First-principles data

With r2SCAN, we obtain for Nd3CoGaS7 (space group #173) (remark: 4f levels left out; 4f moments left out) a pressure coefficient of the band gap dE_g/dP of -48.9 meV/GPa, a computed V(dE_g/dV) of 3.04 eV, a computed hydrostatic deformation potential of the lowest direct gap (dE/d ln V) of 3.04 eV, a volume scaling exponent of the magnetic moment of -0.02 and a bulk modulus of 62.1 GPa. With r2SCAN+rVV10, we obtain for (C3H5ON2)(NO3) (space group Cc) a pressure coefficient of the band gap dE_g/dP of -47.2 meV/GPa, a computed V(dE_g/dV) of 0.89 eV, a computed hydrostatic deformation potential of the lowest direct gap (dE/d ln V) of 0.02 eV and a bulk modulus of 18.8 GPa. Calculations on tetragonal indium sulphide with r2SCAN yield a pressure coefficient of the band gap dE_g/dP of 84.4 meV/GPa, a computed V(dE_g/dV) of -4.82 eV and a bulk modulus of 57.1 GPa. Experiment gives it a bulk modulus of 57 GPa (powder, 300 K, synchrotron X-ray diffraction in a diamond anvil cell). Experiment gives In2S3 (spinel, Fd-3m) a pressure slope of the gap of 76 meV/GPa (298 K, indirect gap, optical absorption). With r2SCAN+rVV10, we obtain for TlInSiS4 (space group #62) a pressure coefficient of the band gap dE_g/dP of -166 meV/GPa, a computed V(dE_g/dV) of 3.16 eV, a computed hydrostatic deformation potential of the lowest direct gap (dE/d ln V) of 3.09 eV and a bulk modulus of 19.0 GPa. Calculations on ordered spinel Li2NiGe3O8 with r2SCAN+U yield a pressure coefficient of the band gap dE_g/dP of 35.0 meV/GPa, a computed V(dE_g/dV) of -5.18 eV, a computed hydrostatic deformation potential of the lowest direct gap (dE/d ln V) of -5.23 eV, a volume scaling exponent of the magnetic moment of -0.02 and a bulk modulus of 148 GPa. Calculations on Er2Cu2O5 (space group Pna21) with r2SCAN (remark: 4f levels left out; 4f moments left out) yield a pressure coefficient of the band gap dE_g/dP of 4.4 meV/GPa, a computed V(dE_g/dV) of -0.61 eV, a computed hydrostatic deformation potential of the lowest direct gap (dE/d ln V) of -0.48 eV, a volume scaling exponent of the magnetic moment of 0.08 and a bulk modulus of 137 GPa. With r2SCAN, we obtain for Fr2HgF4 (space group #139) a pressure coefficient of the band gap dE_g/dP of -86.6 meV/GPa, a computed V(dE_g/dV) of 2.76 eV, a computed hydrostatic deformation potential of the lowest direct gap (dE/d ln V) of -0.34 eV and a bulk modulus of 31.8 GPa. With r2SCAN, we obtain for CaCeN2 (space group #166) a pressure coefficient of the band gap dE_g/dP of 7.4 meV/GPa, a computed V(dE_g/dV) of -0.97 eV, a computed hydrostatic deformation potential of the lowest direct gap (dE/d ln V) of -0.53 eV and a bulk modulus of 131 GPa. With r2SCAN, we obtain for Sr2IrTaO6 (space group C2/m) a pressure coefficient of the band gap dE_g/dP of 14.1 meV/GPa, a computed V(dE_g/dV) of -2.70 eV, a computed hydrostatic deformation potential of the lowest direct gap (dE/d ln V) of -2.64 eV and a bulk modulus of 191 GPa. Calculations on cubic zirconium pyrovanadate (space group #205) with r2SCAN yield a pressure coefficient of the band gap dE_g/dP of 24.9 meV/GPa, a computed V(dE_g/dV) of -1.91 eV, a computed hydrostatic deformation potential of the lowest direct gap (dE/d ln V) of -1.53 eV and a bulk modulus of 76.6 GPa. When it is measured, the bulk modulus is 17 GPa (high-pressure synchrotron X-ray powder diffraction). Calculations on Ba2NbN3 (space group C2/c) with r2SCAN yield a pressure coefficient of the band gap dE_g/dP of -19.1 meV/GPa, a computed V(dE_g/dV) of 1.27 eV, a computed hydrostatic deformation potential of the lowest direct gap (dE/d ln V) of 1.12 eV and a bulk modulus of 66.3 GPa. Calculations on Sr2Mg2P3 (space group #12) with r2SCAN yield a pressure coefficient of the band gap dE_g/dP of -4.7 meV/GPa, a computed V(dE_g/dV) of 0.26 eV, a computed hydrostatic deformation potential of the lowest direct gap (dE/d ln V) of 0.18 eV and a bulk modulus of 54.7 GPa.